DFT results

hexagonal Al2 La1 Pt3 (P6/mmm, #191), +2.25% shear strain between [0001] and [11-20] | HSE12s | electronic density of states near the Fermi level (within about 0.2 eV) 0.304 states/eV per atom | strain energy 2.160 meV per atom | shear stress 1.696 GPa
orthorhombic Ag2 Cs2 S4 Ti1 (C222, #21) | rVV10 | V/N 28 Å^3/atom [experimental value: Ag2 Cs2 S4 Ti1 (P42/mcm): volume 27.35 Å³/atom (153 K, diffraction)]
triclinic Cr2 Mn1 Se4 (P-1, #2) | PBEsol+SOC | net magnetic moment μ 0.0 Bohr magnetons per atom
tetragonal ordered Cd1.5Zn0.5In (P4/mmm, #123) | PET-OMat-S (machine-learned potential) (remark: doubtful: it relaxed to a cell whose proportions differ from the given one's by over 8%; without LO-TO splitting) | top zone-centre optical mode 115 cm-1
Nb2GaC MAX phase (P63/mmc, #194), +2.4% biaxial strain in the (10-10) plane | HSE06 | electronic density of states near the Fermi level (within about 0.2 eV) 0.348 states/eV per atom | strain energy 19.66 meV per atom | average in-plane stress (σxx + σyy)/2 (tensile > 0) 8.687 GPa
orthorhombic Al1 As1 In3 N3 (Pmm2, #25) | PET-OMat-S (machine-learned potential) | lowest q = 0 optical phonon frequency ν_opt (minus sign if imaginary) 65.03 cm-1
tetragonal Br2 Cl4 Cs2 Ru1 (I4/mmm, #139) | MACE-MPA-0 (machine-learned potential) | E_form -1.3 eV per atom
tetragonal SrC2 (I4/mmm), +0.5% biaxial strain in the (100) plane | PBEsol (remark: without LO-TO splitting) | top zone-centre optical mode 1857 cm-1 [experimental value: unstrained SrC2 (I4/mmm): highest zone-centre phonon 1852 cm⁻¹ (Raman)]
cubic Al1 Ca2 Nb1 O6 (Fm-3m, #225) | AM05 | hole eff. mass (directional harmonic avg.) 1.137 mₑ | G_Hill 107.0 GPa | Young's modulus E in the Hill approximation 268.4 GPa | elastic modulus C11 334.6 GPa | elastic modulus C12 106.0 GPa | elastic modulus C44 102.3 GPa
monoclinic ordered Sr2Sn0.5Ge0.5O4 (C2/m, #12) | SevenNet-0 (machine-learned potential) | bulk modulus B 107 GPa
monoclinic Ca3 Hf1 N6 Zr2 (C2/m, #12) | PET-MAD-S 1.6 (machine-learned potential) | V/N 13 Å^3/atom
chalcopyrite MgSiAs2, -3% biaxial strain in the (110) plane, other dimensions held | GLLB-SC | theoretical direct band gap 1.922 eV [experimental value: unstrained MgSiAs2 (I-42d): band gap 1.83 eV]
tetragonal Al1 Pt2 Si1 Sr1 (I-4m2, #119), on the lattice of SrPt2GaAl | PBEsol | bulk resistivity × MFP, c direction 30.21 10⁻¹⁶ Ω m²
monoclinic Mg2 Rh1 (C2/c, #15) | mBEEF | V/N 16 Å^3/atom
Nb4CuGaC2 (P-6m2) | PBEsol (remark: without LO-TO splitting) | top zone-centre optical mode 653 cm-1
Cd3Sc3As3Se2S (Cm) | r²SCAN | conduction-band effective mass 0.23 mₑ
hexagonal C1 Te1 Zr2 (P63/mmc, #194) | PBEsol | elastic modulus C33 277.4 GPa | elastic modulus C44 122.6 GPa | νH 0.223 | aggregate compressional wave velocity VP 6.112 km s⁻¹ | polycrystalline transverse sound velocity 3.651 km s⁻¹ | Debye temperature (elastic) 462.3 K
cubic Ir1 Nb1 Sn1 (F-43m, #216) | r2SCANh | theoretical direct band gap 1.894 eV
tetragonal Au1 Cd3 Rh2 Zn6 (I4mm, #107) | r2SCAN+SOC | V/N 16 Å^3/atom
trigonal Al2 N1 P1 (P3m1, #156), at 1.5 GPa | r²SCAN | V/N 15 Å^3/atom
Ga2AlPBi2 (I-4m2) | OFR2 | V/N 27 Å^3/atom
rhombohedral Al1 As3 In6 P4 (R3m, #160) | PET-OMat-S (machine-learned potential) | G_Hill 29.78 GPa | Young's modulus E in the Hill approximation 75.84 GPa | elastic modulus C11 101.5 GPa | elastic modulus C12 35.80 GPa | elastic modulus C13 29.44 GPa | elastic modulus C33 109.2 GPa
TiS (P-6m2) | rVV10 | lowest q = 0 optical phonon frequency ν_opt (minus sign if imaginary) 311.4 cm-1
hexagonal La1 Pt1 Zn1 (P63/mmc, #194) | PBEsol | bulk modulus B 91 GPa
trigonal Ba3 Hf1 O9 Sn1 Zr1 (P3m1, #156) | PBEsol | E_form -3.1 eV per atom
monoclinic F2 H4 P2 Sn1 (C2/m, #12), -2% biaxial strain in the (001) plane | r2SCAN+D3(BJ) | a-axis lattice constant 12.03 Å | b 3.919 Å | lattice parameter c 5.537 Å | theoretical density 2.930 g/cm3 | average nearest-neighbor distance 1.599 Å | minimum first-shell distance around H 1.405 Å
orthorhombic ordered Sn3Te0.5Se1.5 (Amm2, #38) | rVV10 | electronic density of states near the Fermi level (within about 0.2 eV) 0.367 states/eV per atom
trigonal Hg6 S1 Se1 Te4 (P3m1, #156) | Stillinger-Weber (force field) (remark: without LO-TO splitting) | top zone-centre optical mode 316 cm-1
orthorhombic Al3 Pt1 Rh1 Ru1 (Amm2, #38), -3% biaxial strain in the (001) plane | PBEsol (remark: without LO-TO splitting) | top zone-centre optical mode 397 cm-1
tetragonal Cd4 Sr1 Y1 (I-4m2, #119) | r²SCAN (remark: without LO-TO splitting) | top zone-centre optical mode 170 cm-1
orthorhombic Ga1 In1 Se3 (Cmc21, #36) | r2SCAN+D3(BJ) | hole eff. mass (directional harmonic avg.) 0.632 mₑ
hexagonal Nb1 Ru3 (P63/mmc, #194) | PBEsol | V/N 14 Å^3/atom